C2N2O6S2 (C2/c), at 3 GPa by HISS (remark: doubtful) → hole eff. mass (directional harmonic avg.) 5.527 m_e
MgGeTl₂In₂O₈ (No. 8) by DD-r2SCANH → theoretical minimum vertical band gap 2.237 eV
BaFe₂As₄O₁₄ (No. 15), on the lattice of BaFe2P4O14 by HSE06 → magnetization M 0.48 μB per atom
Cr₃GaC₂ (No. 194), +1% uniaxial strain along [11-20] by PBEsol → lattice parameter c 16.93 Å, crystal density 6.858 g/cc, mean nearest-neighbor separation 2.056 Å, shortest C nearest-neighbour distance 1.913 Å, longest C–X distance (X = first-shell neighbor) 2.047 Å, average Poisson strain -0.266 %
rock-salt yttrium monosulphide by PBEsol → ΔH_f -2.17 eV/atom
C₁₆H₂₈CuN₂O₂ (No. 15), -1.5% biaxial strain in the (100) plane by rVV10 → magnetization M 0.02 μB per atom
MgTaAg6 (P4/mmm), on the lattice of MgTaPd6 by EAM (force field) → bulk elastic modulus 165 GPa
SnZn₃S₂Se₂ (No. 35) by PBEsol (remark: without LO-TO splitting) → top zone-centre optical mode 332 cm-1
NaBaTiBiO₆ (No. 216), +1% biaxial strain in the (001) plane, other dimensions held by HSE06 (remark: doubtful) → electron effective mass 0.34 m_e
CoAu₃In₃Sn (No. 25), no spin by LDA → average DOS within approximately ±0.4 eV of the Fermi level 0.583 states/eV per atom
CaLaSe₂ (No. 123), -1.5% biaxial strain in the (001) plane by HSE06 → V/N 26.5 Å^3/atom
Ge2Sn3S6Se4 (P3m1), on the lattice of Ti2Sn3S6Se4 by vdW-DF2 (remark: doubtful: the gap is so narrow that the bands may be crossed or inverted) → theoretical electronic band gap 0.06 eV
V2GaC (P63/mmc) by r2SCAN → c33 327.8 GPa, c44 152.7 GPa, polycrystalline Poisson's ratio ν (Hill average) 0.214, speed of sound (longitudinal, polycrystalline) 7.505 km/s, transverse acoustic velocity v_T in polycrystalline form 4.526 km/s, Debye temperature Θ_D from the average sound velocity 654.8 K
CaPbC₂O₆ (No. 148) by HSE06 → lowest photon energy hν with α ≥ 10 μm⁻¹ 5.817 eV, optical reflectivity at a wavelength of 589 nm 7.913 %, n at 589 nm 1.783, optical extinction coefficient at a wavelength of 589 nm 0.000, n at 193 nm 2.302, optical extinction coefficient at a wavelength of 193 nm 0.463
Ti₄Ru₂NiAl₉ (No. 99), +1% uniaxial strain along [001] by PET-OMat-S (machine-learned potential) → V/N 15.0 Å^3/atom
C7H3ClN2O2 (P-1) by TASK → theoretical electronic band gap 3.25 eV
Cd₄S₃Te (No. 65) by PET-MAD-S 1.6 (machine-learned potential) → bulk elastic modulus 70 GPa
lanthanum iron oxide (No. 221) by r2SCAN (remark: doubtful) → lowest zone-centre optic mode frequency (negative when imaginary) 71.89 cm-1
Pb₃Y₂MoO₉ (No. 164) by r2SCAN → V/N 15.1 Å^3/atom
D023 MnPd₃ (No. 139), -3% biaxial strain in the (001) plane by PBEsol+DMFT → theoretical electronic band gap 0.00 eV
Zn₂Sn₂Se₃Te (No. 99) by r2SCAN → V/N 24.8 Å^3/atom
Ti₃NbMn₄ (No. 69) by PBEsol → V/N 13.0 Å^3/atom
Ni₅Mn₂Sb (No. 139) by LDA → magnetization M 0.00 μB per atom
Cu4ZnCdO8 (F-43m) by LDA → average DOS within approximately ±0.4 eV of the Fermi level 0.962 states/eV per atom, largest atomic spin magnetic moment 0.000 μB
SrLaAgSe₃ (No. 12), -0.75% biaxial strain in the (010) plane by HSE06 → V/N 27.9 Å^3/atom
C₂₀Br₁₄N₄ (No. 2), at 3 GPa by rVV10 → V/N 16.6 Å^3/atom
Ru₂CoNiAl₄ (No. 99) by PBEsol → average DOS within approximately ±0.2 eV of the Fermi level 0.593 states/eV per atom, Hill-averaged shear modulus G_H 108.8 GPa, E_VRH 275.8 GPa, c11 296.9 GPa, c12 153.8 GPa, c13 135.0 GPa
elemental sulfur (No. 14) by HSE06+D3 → V/N 28.1 Å^3/atom; vs lab value: S (Fddd): volume 25.78 Å³/atom (diffraction)
NiGe₄ (No. 152), -1% biaxial strain in the (0001) plane by r2SCAN → ε_⊥ (normal to the (0001) plane) 0.861 %
Ag₂P₂O₇ (No. 12) by PBEsol → V/N 12.7 Å^3/atom
Cd₃Hg₂S₅ (No. 44) by PBEsol → lowest zone-centre optic mode frequency (negative when imaginary) 24.33 cm-1
V6C3O (R3) by WC → theoretical electronic band gap 0.00 eV